Calculated properties

Crystal & Space group & System & Theory & Remark & Result & experiment \\
\hline
Be$_{4}$NiSi & F$\bar{4}$3m, no. 216 & neutral beryllium on the nickel site, 24-atom cell, from the pure elements & MS2 & doubtful: it includes the strain energy of another functional's geometry & E$_{form}$ 2.1 eV & - \\
Cr$_{3}$Ge$_{2}$ & P$\bar{6}$m2, no. 187 & gallium on the germanium site (3-fold site), 1 in 12 & r²SCAN & - & a 4.056 Å; lattice parameter c 4.801 Å; average of the 3 shortest interatomic distances from the doping site 2.353 Å; volume change per atom 0.031 % & - \\
La$_{3}$YO$_{6}$ & P3m1, no. 156 & - & SevenNet-0+D3(BJ) (machine-learned potential) & - & E$_{f}$ -3.6 eV atom⁻¹ & - \\
(010) M'-yttrium tantalate surface & - & 16.3 Å film & PBE0@PBE & - & electron affinity 2.5 eV & - \\
(010) CoNiCu surface & Imm2, no. 44 & 7.0 Å film & PET-OMat-S (machine-learned potential) & - & E$_{surf}$ 2.2 J/m2 & - \\
indium nitride (InN) & - & thin film exposing the (10$\bar{1}$0) face, about 12 Å thick & HSE06@PBE & - & electron affinity 5.1 eV & - \\
ordered In$_{0.25}$Ga$_{0.25}$Sc$_{0.5}$N & P3m1, no. 156 & silicon on the gallium site, 1 in 4 & GGA-PBE & doubtful: it includes the strain energy of another functional's geometry & energy of substitution -0.1 eV & - \\
CsSeO$_{4}$ & I4$_{1}$/amd, no. 141 & - & GGA-PBE & - & calculated band-gap energy 0.0 eV & - \\
IrPtSi$_{2}$ & P2$_{1}$/m, no. 11 & indium on the iridium site, 1 in 8 & GGA-PBE & - & N(E) within ~0.4 eV of E$_{F}$ 0.216 states/eV per atom & - \\
(110) CsCl-type MgSc surface & - & 7.6 Å film & MACE-MPA-0 (machine-learned potential) & - & E$_{surf}$ 1.0 J/m2 & - \\
Ba$_{2}$SrPbHf$_{4}$O$_{12}$ & I4/mmm, no. 139 & - & GGA-PBE & - & ΔH$_{mix}$ relative to BaSrHf$_{2}$O$_{6}$ (P4/mmm) and BaPbHf$_{2}$O$_{6}$ (P4/mmm) -0.300 meV per atom & - \\
PaIr3 & P4/mmm & neutral Ir vacancy (site 1 of 2), under +2.4% of biaxial strain in the (001) plane, 32-atom cell, Ir-rich & MACE-MPA-0 (machine-learned potential) & - & E$_{form}$ 2.0 eV & - \\
ordered W$_{0.5}$Mo$_{0.5}$S$_{2}$ & Pmma, no. 51 & - & HSE & - & calculated direct band gap 1.994 eV & W0.5Mo0.5S2 (alloy, 2H, P63/mmc): smallest direct gap = 1.94 eV (80 K, reflectance spectroscopy) \\
zinc selenate (ZnSeO$_{4}$) & P2/c, no. 13 & - & WC & - & calculated direct band gap 0.571 eV & - \\
AgO & I41/a & (001) surface, 11.5 Å film & GGA-PBEsol & - & electron affinity 5.6 eV & - \\
Li3InGa & R3m & - & PET-OMAD-S (machine-learned potential) & - & stiffness matrix element C44 22.36 GPa & - \\